Computed values

cubic antiperovskite Mg3NSb, keeping the Mg3NBi lattice | PBEsol0 | calculated smallest direct gap: 2.214 eV; vs experimental value: Mg3NSb (Pm-3m): smallest direct gap 1.3 eV (film, 295 K, optical absorption onset)
Ga3GeCN3 in Pm | DFT-HSE06 | calculated smallest direct gap: 3.239 eV
SnS2 in R-3m, +1.6% biaxial strain parallel to (0001) | N12-SX | calculated smallest direct gap: 2.510 eV; vs experimental value: unstrained SnS2 (CdI2 type (C6), P-3m1): smallest direct gap 2.88 eV (direct transition, optical absorption)
Ag2Zn2TeO6 in C2/m, at a pressure of 16 GPa | TPSSh | calculated smallest direct gap: 1.274 eV
ordered Si0.5Ge0.25Sn0.25 in R3m, +0.8% biaxial strain parallel to (0001) | DFT-HSE06 | calculated smallest direct gap: 0.472 eV
In4SnO8 in C2/m, -2.4% uniaxial strain parallel to [001] | DD-RSH-CAM | calculated smallest direct gap: 4.132 eV
Pb2CdS2Se in P-3m1, at a pressure of 2 GPa | HSE12s | calculated smallest direct gap: 1.214 eV
Ba2ScAuO4 in P4/mmm | DFT-PBEsol | calculated smallest direct gap: 1.939 eV
RbInS2 in I-4m2 | DFT-HSE06 | calculated smallest direct gap: 2.754 eV
delafossite LaCuO2, +2% uniaxial strain parallel to [11-20] | DFT-PBEsol | calculated smallest direct gap: 2.351 eV
Na2AlI3 in Immm | WC | calculated smallest direct gap: 1.660 eV
CdSiP2 chalcopyrite | GW (G0W0 from HSE06) | calculated smallest direct gap: 2.050 eV; vs experimental value: smallest direct gap 2.65 eV (298 K)
ordered CdS0.5Se0.5 in I-42d | DFT-HSE06 | calculated smallest direct gap: 1.773 eV
ZrS2 in R-3m | DFT (LDA) | calculated smallest direct gap: 1.457 eV
RbScGeCl6 in P312, -2.25% biaxial strain in the (10-10) plane | DSH | calculated smallest direct gap: 6.283 eV
rutile SnO2, at a pressure of 5 GPa | HSE06@PBE | calculated smallest direct gap: 3.013 eV; vs experimental value: SnO2 (P42/mnm): band gap 3.6 eV (n-type)
K2TlAsCl6 in R3, -0.8% biaxial strain parallel to (11-20) | DFT (LDA) | calculated smallest direct gap: 2.251 eV
zincblende MgTe, keeping the MnTe lattice | GW (G0W0 from r2SCAN) | calculated smallest direct gap: 4.227 eV; vs experimental value: unstrained MgTe (F-43m): band gap 3.67 eV (2 K)
Ca4Bi2O in I4/mmm | PBE0 | calculated smallest direct gap: 2.455 eV
ordered Hg0.25Cd0.75Se0.75Te0.25 in P3m1 | DFT-HSE06 | calculated smallest direct gap: 0.472 eV
ordered Sn0.875Ge0.125AsSe in P2, at a pressure of 1 GPa | DD-r2SCANH | calculated smallest direct gap: 2.027 eV
InGaO3 in R3c, +1.5% biaxial strain parallel to (0001) | DFT-PBEsol | calculated smallest direct gap: 1.615 eV; vs experimental value: unstrained InGaO3 (β-Ga2O3 type, C2/m): band gap 3.3 eV (approximate)
Ba2NF in R-3m, at a pressure of 2 GPa | DFT-HSE06 | calculated smallest direct gap: 1.826 eV
Li2PbGeS4 in I-42m, -1.2% uniaxial strain parallel to [001] | DFT-HSE06 | calculated smallest direct gap: 3.119 eV
ordered SnS0.2Se0.4Te0.4 in I4mm, keeping the Pb5SSe2Te2 lattice | rev-vdW-DF2 | calculated smallest direct gap: 0.317 eV
HgZn7S6Te2 in P3m1, +3% biaxial strain in the (0001) plane, other dimensions held | TPSSh | calculated smallest direct gap: 0.827 eV
ordered MgZr0.5Ti0.5O3 in C2/m | revPBE0 | calculated smallest direct gap: 4.678 eV
alpha-Li2O, biaxially strained by -4.5% in the (110) plane, cell otherwise fixed | DFT-HSE06 | calculated smallest direct gap: 7.816 eV
Rb3Li2I5 in Imm2, on the lattice of Cs3Li2I5 | DFT-HSE06 | calculated smallest direct gap: 4.334 eV
NaHHfF6 in P1 | DFT-HSE06 | calculated smallest direct gap: 9.355 eV | shear modulus (Hill average): 8.49 GPa | Young's modulus (Hill average): 20.77 GPa | Poisson's ratio (Hill average): 0.223 | longitudinal speed of sound in a polycrystal: 2.412 km/s | transverse speed of sound in a polycrystal: 1.440 km/s
γ-InSe in R3m | DD-RSH-CAM | calculated smallest direct gap: 1.501 eV; vs experimental value: smallest direct gap 1.35 eV (rhombohedral)
cinnabar-type HgTe | DFT-HSE06 | calculated smallest direct gap: 1.385 eV; vs experimental value: HgTe (zincblende, F-43m): band gap 0.0 eV (298 K, zero-gap, direct)